DFT results

At the rVV10 level, monoclinic Mo3S2Se3Te (space group Cm) shows a compression modulus of 50 GPa.

At the LDA level, a neutral Sb vacancy in Rb3K2AgSb2 (space group R-3m) (32-atom cell) (remark: doubtful) shows a total spin moment per cell of 0.138 μB and a maximum site-projected spin moment of 0.035 μB.

At the HSE06 level, Sn_Sb (site 3 of 3) in triclinic Al8As5Sb3 (space group P1) (1/6 substitution) (remark: doubtful) shows a computed widest band gap in the vicinity of the Fermi level of 0.832 eV.

According to HSE06, neutral F_i in monoclinic Zn3Cd3Mg2S8 (space group Pm) (32-atom supercell, elemental reference states) (remark: doubtful: it includes the strain energy of another functional's geometry) has an E_form of -1.6 eV.

At the r2SCAN level, tetragonal Sc2Sr3O5Te (space group P4/mmm) shows a formation energy per atom of -3.2 eV/atom.

According to AM05, Hg_Al in orthorhombic AlPdPt (space group Pnma) (1/8 substitution) (remark: doubtful: it includes the strain energy of another functional's geometry) has a ΔE_sub of 2.7 eV.

At the HSE06+D3 level, a two-dimensional crystal of trigonal Sb2Te3 (space group P-3m1) (3 ML) shows an energy of cleavage of 0.2 J m-2.

At the PBEsol level, the (110) surface of Ir5CuAl4 (space group P4/mmm) (4.2 Å film) shows a computed band-gap energy of 0.0 eV.

At the PBEsol level, monoclinic Cd9Al3Mn2 (space group C2) shows a DOS within ~0.4 eV of EF of 0.498 states/eV per atom, a spin polarization near the Fermi level of -37.95 %, a maximum site-projected spin moment of 2.740 μB and a ΔH_mix relative to MnAl6 (Cmcm) and MnCd6 (Cmcm) of 83.27 meV/atom.

At the SevenNet-0 (machine-learned potential) level, rhombohedral Cs2BrClF12 (space group R-3) shows an elastic modulus C44 of 4.53 GPa, a max. Γ phonon freq. (computed cell) of 587.1 1/cm, a ΔH_mix relative to CsClF6 (R-3) and CsBrF6 (R-3) of -3.383 meV/atom, a Poisson's ratio (Hill) of 0.285, a speed of sound (longitudinal, polycrystalline) of 2.381 km s⁻¹ and a transverse elastic wave velocity in the polycrystal of 1.305 km s⁻¹.

According to PBEsol, β-SbO2 (space group C2/c) has a lattice parameter a of 12.05 Å, a lattice constant b of 4.874 Å, a c lattice constant of 5.396 Å, a calculated density of 6.671 g/cm^3, a mean nearest-neighbour (NN) spacing of 2.008 Å and a conventional-cell β of 104.9 deg. In experiments on it, a = 12.061, b = 4.836, c = 5.383 Å (single crystal, single-crystal X-ray diffraction, on the paper's own axes). In experiments on SbO2 (orthorhombic, Pna21), the density is 6.64 g/cm³ (298 K).

At the HSEsol level, orthorhombic Y3C (space group Immm) shows a computed band-gap energy of 0.0 eV.

At the LDA level, Pb_V in rutile VO2 (space group P42/mnm) (1/8 substitution) shows a DOS within ~0.4 eV of EF of 0.584 states/eV per atom, a spin polarization near the Fermi level of 42.28 %, a total spin moment per cell of 6.523 μB and a maximum site-projected spin moment of 1.047 μB.

According to PBEsol, the (001) surface of FePd3Cu (space group Cmcm) (5.8 Å film) has a computed band-gap energy of 0.0 eV.

According to optB86b-vdW, orthorhombic ZnLiRbTeS (space group C2221) has a conduction-band effective mass of 0.21 m0.

According to r2SCAN, orthorhombic Rh5IrWV (space group Amm2) has a compression modulus of 307 GPa.

According to r2SCAN, a (10-10)-oriented slab of CuCoRu (approximately 9 Å thick, with Ni on the outermost Cu sites) (remark: doubtful) has a work function Φ of 4.6 eV.

According to HSE06, orthorhombic SnAg4Ba2Ge3 (space group Amm2) has a computed band-gap energy of 0.0 eV.

At the HSE06 level, Zr_Ti (site 2 of 2) in β-Ti4Bi2O11 (1/8 substitution) shows a computed widest band gap in the vicinity of the Fermi level of 3.626 eV and a computed energy separation between the highest filled and lowest empty states of 3.626 eV. In experiments on undoped Ti4Bi2O11 (monoclinic, C2/c), the optical gap is 3.24 eV (powder, UV-Vis diffuse reflectance).

At the PBEsol level, tetragonal Ga2CuLiSe4 (space group I-42m) shows a conduction-band effective mass of 0.10 m0.

At the HSEsol level, a (110) film of V2MoMn (about 8 Å thick) shows a DOS within ~0.2 eV of EF of 0.702 states/eV per atom.

According to vdW-DF3-opt1, a (110) film of Ru2Rh2NiAl5 (about 8 Å thick, with Cu for the outermost Ru) has a DOS within ~0.2 eV of EF of 0.406 states/eV per atom.

According to HSE06, Li_Au (site 2 of 2) in hexagonal AgAu6Mg (space group P-6m2) (1/18 substitution) has a DOS within ~0.4 eV of EF of 0.244 states/eV per atom.

At the r2SCAN level, neutral v_Pt in monoclinic Cu3Pt2 (space group C2/m) (supercell of 30 atoms) shows a DOS within ~0.4 eV of EF of 0.549 states/eV per atom.

According to r2SCAN, the (110) surface plane of monoclinic Ni3Ca2O8 (space group C2/m) (5.0-Å-thick slab) has a VBM depth below vacuum of 5.3 eV.

At the PBEsol level, monoclinic Pt6Y2Si (space group C2/m) (remark: without LO-TO splitting) shows a highest optical phonon frequency at Γ of 442 1/cm.

At the HSEsol level, the (010) surface plane of monoclinic Tl3Cs2Cl5 (space group C2/m) (9.1-Å-thick slab) shows a computed band-gap energy of 4.5 eV.

According to HISS, neutral v_Ta (site 2 of 2) in orthorhombic Ta3ZrC4 (space group Pmmm) (supercell of 32 atoms) has a DOS within ~0.4 eV of EF of 0.178 states/eV per atom.

At the PBEsol level, hexagonal Al3NiPt2Ti3 (space group P-62m) shows a formation energy per atom of -0.8 eV/atom.

According to PBEsol, neutral v_Hf (site 1 of 3) in monoclinic Hf5YN6 (space group C2/m) (supercell of 36 atoms) has a DOS within ~0.4 eV of EF of 0.214 states/eV per atom.

According to PBEsol, neutral C_i in tetragonal AlGa6Y (space group P4/mmm) (64-atom supercell, elemental reference states) (remark: doubtful) has an E_form of 1.7 eV.

At the HISS level, the (010) surface plane of orthorhombic ZnHf5 (space group Cmmm) (19.4-Å-thick slab) shows a DOS within ~0.2 eV of EF of 0.802 states/eV per atom.